K₄H₃F [Pm3̄m] | GGA-PBEsol | energy of formation: -0.8 eV per atom
zinc-blende BP [F-43m] | WC | energy of formation: -0.4 eV per atom [observed: formation enthalpy = -115.5 kJ/mol (298 K, fluorine combustion calorimetry)]
Ga₂NP [P3m1] | GGA-PBEsol | energy of formation: -0.2 eV per atom
CuAu-type NbIr | optB86b-vdW | energy of formation: -0.6 eV per atom
MgZn2S2Se [I-4m2] | GGA-PBEsol | energy of formation: -1.0 eV per atom
HfBe₇ [P6̄m2] | GGA-PBE (remark: doubtful: it includes the strain energy of another functional's geometry) | energy of formation: 0.3 eV per atom
alpha-cristobalite silica | GGA-PBEsol | energy of formation: -2.9 eV per atom [observed: formation enthalpy = -909.5 kJ/mol (α-cristobalite, 298 K)]
TaRhW₂ [P4/mmm] | LDA | energy of formation: 0.0 eV per atom
CuZnN [F4̄3m] | r²SCAN | energy of formation: 0.4 eV per atom
TaNbN [P4/nmm] | r²SCAN | energy of formation: -0.8 eV per atom
HfMoC [P3m1] | PET-MAD-S 1.6 (machine-learned potential) | energy of formation: -0.5 eV per atom
GaAl2As2Sb [I-4m2] | GGA-PBE | energy of formation: -0.3 eV per atom